DFT results

Ti3MoSi3Ge (Pm), +1% biaxial strain in the (001) plane
functional: DFT-PBEsol
lattice parameter along the a axis: 4.491 angstrom
b lattice parameter: 3.527 angstrom
lattice parameter c: 7.463 angstrom
density: 5.571 g/cm^3
average nearest-neighbour interatomic distance: 2.549 angstrom
minimum first-shell coordination distance d_min of Ti: 2.507 angstrom

ordered InP0.8Sb0.2 (R3m)
functional: DFT-PBEsol
lattice parameter along the a axis: 4.241 angstrom
lattice parameter c: 52.21 angstrom
density: 5.020 g/cm^3
average nearest-neighbour interatomic distance: 2.568 angstrom
minimum first-shell coordination distance d_min of P: 2.530 angstrom
maximum distance from P to its first-shell neighbors: 2.578 angstrom

bismuth tantalum oxide (BiTaO4) (Cmmm)
functional: DFT-PBEsol
lattice parameter along the a axis: 7.199 angstrom
b lattice parameter: 7.303 angstrom
lattice parameter c: 3.218 angstrom
density: 8.910 g/cm^3
average nearest-neighbour interatomic distance: 2.040 angstrom
min. NN distance for Bi: 2.308 angstrom
expt.: BiTaO4 (phase not stated): density 9.149 g/cm³ (from XRD lattice parameters)

ordered Ge0.5Si2.5N4 (Pm)
functional: DFT-PBE
lattice parameter along the a axis: 7.718 angstrom
b lattice parameter: 2.955 angstrom
lattice parameter c: 7.741 angstrom
density: 3.523 g/cm^3
average nearest-neighbour interatomic distance: 1.750 angstrom
β angle of the conventional unit cell: 119.8 degrees

SbVSe2Te2 (P2/m)
functional: PBE+D3(BJ)
lattice parameter along the a axis: 5.943 angstrom
b lattice parameter: 3.660 angstrom
lattice parameter c: 7.007 angstrom
density: 6.384 g/cm^3
average nearest-neighbour interatomic distance: 2.613 angstrom
β angle of the conventional unit cell: 91.26 degrees

ordered CuS0.5Se0.5 (P3m1)
functional: DFT-PBE
lattice parameter along the a axis: 3.888 angstrom
lattice parameter c: 17.12 angstrom
density: 5.292 g/cm^3
average nearest-neighbour interatomic distance: 2.309 angstrom
minimum first-shell coordination distance d_min of S: 2.251 angstrom
maximum distance from S to its first-shell neighbors: 2.385 angstrom

TlPbI3 (Pm-3m), at 2 GPa
functional: DFT (LDA)
lattice parameter along the a axis: 5.905 angstrom
density: 6.390 g/cm^3
average nearest-neighbour interatomic distance: 3.197 angstrom
average Tl-site bond length (12 nearest neighbors): 4.175 angstrom
expt.: TlPbI3 (perovskite-like) at ambient pressure: density 6.6 g/cm³

hafnium carbide (Hf3C2) (P63/mmc), at 6 GPa
functional: DFT-r2SCAN
lattice parameter along the a axis: 3.231 angstrom
lattice parameter c: 16.07 angstrom
density: 12.79 g/cm^3
average nearest-neighbour interatomic distance: 2.219 angstrom
minimum first-shell coordination distance d_min of Hf: 2.195 angstrom
maximum distance from Hf to its first-shell neighbors: 2.317 angstrom

GeBi2Sb2Te7 (P3m1)
functional: rev-vdW-DF2
lattice parameter along the a axis: 4.346 angstrom
lattice parameter c: 23.83 angstrom
density: 6.932 g/cm^3
average nearest-neighbour interatomic distance: 3.055 angstrom
minimum first-shell coordination distance d_min of Ge: 3.008 angstrom
maximum distance from Ge to its first-shell neighbors: 3.017 angstrom

ordered PtGe0.5Si0.5 (P21/m)
functional: DFT-PBE
lattice parameter along the a axis: 5.733 angstrom
b lattice parameter: 3.676 angstrom
lattice parameter c: 6.133 angstrom
density: 12.61 g/cm^3
average nearest-neighbour interatomic distance: 2.459 angstrom
β angle of the conventional unit cell: 90.31 degrees

rubidium sodium chromium oxide (RbNa2CrO3) (Pnma)
functional: PBE+U
lattice parameter along the a axis: 6.759 angstrom
b lattice parameter: 6.531 angstrom
lattice parameter c: 10.28 angstrom

ordered W0.75Mo0.25S2 (P-6m2), at 8 GPa
functional: PBE+D3(BJ)
lattice parameter along the a axis: 3.092 angstrom
lattice parameter c: 22.83 angstrom
density: 7.940 g/cm^3
average nearest-neighbour interatomic distance: 2.383 angstrom
minimum first-shell coordination distance d_min of W: 2.385 angstrom
maximum distance from W to its first-shell neighbors: 2.385 angstrom

cerium tin sulfide (Ce2SnS5) (Pbam)
functional: DFT (LDA)
lattice parameter along the a axis: 7.460 angstrom
b lattice parameter: 10.97 angstrom
lattice parameter c: 3.962 angstrom
density: 5.730 g/cm^3
average nearest-neighbour interatomic distance: 2.645 angstrom
minimum first-shell coordination distance d_min of S: 2.565 angstrom

LiAlHf2O6 (P4/mmm)
functional: DFT-r2SCAN
lattice parameter along the a axis: 3.988 angstrom
lattice parameter c: 8.044 angstrom
density: 6.321 g/cm^3
average nearest-neighbour interatomic distance: 2.142 angstrom

ordered GaTe0.5Se0.5 (R3m), -1% biaxial strain in the (0001) plane
functional: PBE+D3(BJ)
lattice parameter along the a axis: 3.899 angstrom
lattice parameter c: 24.48 angstrom
density: 5.348 g/cm^3
average nearest-neighbour interatomic distance: 2.511 angstrom
minimum first-shell coordination distance d_min of Se: 2.521 angstrom
maximum distance from Se to its first-shell neighbors: 2.521 angstrom

copper indium gallium selenide (Cu3In2GaSe6) (P-4m2), -1% biaxial strain in the (001) plane
functional: DFT-PBEsol
lattice parameter along the a axis: 4.003 angstrom
lattice parameter c: 17.29 angstrom
density: 5.776 g/cm^3
average nearest-neighbour interatomic distance: 2.426 angstrom
minimum first-shell coordination distance d_min of Se: 2.379 angstrom
maximum distance from Se to its first-shell neighbors: 2.604 angstrom

Na2CuP (Cmcm), +1.2% uniaxial strain along [100]
functional: DFT-PBEsol
lattice parameter along the a axis: 8.735 angstrom
b lattice parameter: 6.873 angstrom
lattice parameter c: 5.180 angstrom
density: 3.001 g/cm^3
average nearest-neighbour interatomic distance: 2.592 angstrom
minimum first-shell coordination distance d_min of Na: 2.967 angstrom
expt.: Na2CuP (Cmcm): a = 8.67, b = 6.98, c = 5.3 Å (on the paper's own axes)

lithium vanadium fluoride (LiVF4) (I41md)
functional: DFT-PBEsol
lattice parameter along the a axis: 6.508 angstrom
lattice parameter c: 6.069 angstrom
density: 3.459 g/cm^3
average nearest-neighbour interatomic distance: 1.916 angstrom
minimum first-shell coordination distance d_min of F: 1.885 angstrom
maximum distance from F to its first-shell neighbors: 2.165 angstrom

Y2GeSiO7 (Cm), +2% biaxial strain in the (001) plane
functional: DFT-PBEsol
lattice parameter along the a axis: 7.053 angstrom
b lattice parameter: 9.223 angstrom
lattice parameter c: 4.744 angstrom
density: 4.306 g/cm^3
average nearest-neighbour interatomic distance: 1.789 angstrom
minimum first-shell coordination distance d_min of O: 1.647 angstrom

molybdenum arsenide (MoAs) (I41md)
functional: DFT-PBEsol
lattice parameter along the a axis: 3.328 angstrom
lattice parameter c: 11.49 angstrom
density: 8.919 g/cm^3
average nearest-neighbour interatomic distance: 2.537 angstrom

silver nickel vanadium oxide (Ag2NiV3O10) (Pm)
functional: PBE+U
lattice parameter along the a axis: 5.278 angstrom
b lattice parameter: 3.536 angstrom
lattice parameter c: 12.00 angstrom
β angle of the conventional unit cell: 93.30 degrees

ordered Hg0.5Cd0.5S0.5Te0.5 (R3m)
functional: DFT-PBEsol
lattice parameter along the a axis: 4.358 angstrom
lattice parameter c: 21.46 angstrom
density: 6.669 g/cm^3
average nearest-neighbour interatomic distance: 2.613 angstrom
minimum first-shell coordination distance d_min of S: 2.544 angstrom
maximum distance from S to its first-shell neighbors: 2.601 angstrom

W2Mo2S5Se3 (P3m1), -3% biaxial strain in the (0001) plane
functional: PBE+D3(BJ)
lattice parameter along the a axis: 3.102 angstrom
lattice parameter c: 24.95 angstrom
density: 7.643 g/cm^3
average nearest-neighbour interatomic distance: 2.430 angstrom
minimum first-shell coordination distance d_min of S: 2.389 angstrom
maximum distance from S to its first-shell neighbors: 2.391 angstrom

C, ultrathin sheet
functional: DFT-r2SCAN
lattice parameter along the a axis: 2.456 angstrom
average nearest-neighbour interatomic distance: 1.418 angstrom
thickness t measured between outermost atomic centres: 0.000 angstrom
minimum first-shell coordination distance d_min of C: 1.418 angstrom
maximum distance from C to its first-shell neighbors: 1.418 angstrom